Calculated properties

GGA-PBE predicts that InN3Y2 (P-3m1) (remark: doubtful) has a birefringence (extraordinary less ordinary index) of -0.067. r²SCAN predicts that WC-type NbN (P-6m2) (at 12 GPa) has a volume of 10 Å³ per atom. In experiments on NbN (P-6m2) at ambient pressure, the volume is 10.44 Å³/atom (diffraction). vdW-DF-cx predicts that B2MoTa (R-3m) has a calculated band gap of 0.0 eV. PET-MAD-S 1.6 (machine-learned potential) predicts that C11b Si2W (uniaxial strain ∥ [001]: -1.2%) has a volume of 13 Å³ per atom. In the lab, unstrained Si2W (I4/mmm) shows a volume of 13.48 Å³/atom (diffraction). r²SCAN predicts that HfTi3Si8 (Amm2) has a longest distance from Ti to its first shell of neighbours of 2.934 Å. GGA-PBEsol gives TaSiAs (P4/nmm) a volume of 16 Å³ per atom. In the lab, TaSiAs (P4/nmm) shows a volume of 16.03 Å³/atom (diffraction). SevenNet-0 (machine-learned potential) gives Ga6P5As (P3m1) a volume of 21 Å³ per atom. mBJ gives O6Pb2SiTi (Fm-3m) a calculated band gap of 2.1 eV.